Task: estimate the hybrid DFT (HSE06) result for MgCu2SiSeTe3 in Cm.
Answer: calculated energy gap 1.7 eV

Task: estimate the DFT-PBEsol result for Ir3S8 in R-3.
Answer: calculated energy gap 0.0 eV

Q: What does evGW0@r2SCAN give for GaAl2P2As in Imm2?
A: The calculated energy gap is 2.3 eV.

Task: estimate the HSE03 result for TiAg3 in P63/mmc (biaxially strained by -1% in the (0001) plane).
Answer: calculated energy gap 0.0 eV

Task: estimate the PBEsol+SOC result for V2Ni3 in I4/mmm.
Answer: calculated energy gap 0.0 eV

Task: estimate the HSE06+D3(BJ) result for InAl3Se4 in P63mc (under 4.5 GPa).
Answer: calculated energy gap 1.2 eV

Task: estimate the DD-RSH-CAM result for Pb3Nb2O8 in R-3m.
Answer: calculated energy gap 4.9 eV
In the lab, Pb3Nb2O8 (phase not stated) shows a band gap of 2.72 eV.

Q: What does hybrid DFT (HSE06) give for CaIrAu in Imma?
A: The calculated energy gap is 0.0 eV.

Q: What does evGW0@r2SCAN give for Al2NP in Pmn21 (biaxially strained by +3% in the (001) plane)?
A: The calculated energy gap is 1.5 eV.

Task: estimate the HISS result for In4PAs3 in P3m1.
Answer: calculated energy gap 0.9 eV

Task: estimate the DFT (r2SCAN) result for Ta4Mn in I4/m.
Answer: calculated energy gap 0.0 eV

Q: What does HISS+SOC give for Al3GaTeSe2S in Pm?
A: The calculated energy gap is 2.0 eV.

Task: estimate the HISS result for YMnRuP2 in I-4m2.
Answer: calculated energy gap 0.0 eV

Task: estimate the hybrid DFT (HSE06) result for HgBe4S5 in I-4m2 (uniaxial strain ∥ [110]: -2%).
Answer: calculated energy gap 3.0 eV

Q: What does GW (G0W0@r2SCAN) give for bct Si in I4/mmm?
A: The calculated energy gap is 0.8 eV.
When Si (diamond structure, Fd-3m) is measured, the band gap is 1.12 eV.

Task: estimate the DFT-PBEsol result for SnSi4 in C2/m (remark: doubtful: the gap is so narrow that the bands may be crossed or inverted).
Answer: calculated energy gap 0.1 eV

Q: What does HSE12s give for Nb2W3Al in R-3m (at the lattice parameters of Nb2V3Al)?
A: The calculated energy gap is 0.0 eV.

Task: estimate the HISS result for Cu2Bi2O2SSe in P4mm.
Answer: calculated energy gap 1.6 eV
In experiments on BiCuOS0.5Se0.5 (alloy, P4/nmm), the band gap is 0.89 eV (infrared diffuse reflectance).

Q: What does vdW-DF3-opt2 give for TaV in Pm-3m (superlattice, 1/1 stacking)?
A: The calculated energy gap is 0.0 eV.

Task: estimate the evGW@r2SCAN result for Na4Be4AsP3 in I4mm (at 6 GPa).
Answer: calculated energy gap 2.6 eV

Q: What does hybrid DFT (HSE06) give for Cr2Ni in Fd-3m?
A: The calculated energy gap is 0.0 eV.

Task: estimate the DFT-PBEsol result for cubic MnZrF6 (under biaxial strain of +1% in the (001) plane, other dimensions fixed).
Answer: calculated energy gap 2.5 eV

Task: estimate the LDA (VWN) result for SrCaAu2P2 in P-3m1 (on the lattice of SrCaAg2P2).
Answer: calculated energy gap 0.0 eV

Task: estimate the DD-r2SCANH result for NbPO5 in P4/nmm.
Answer: calculated energy gap 6.1 eV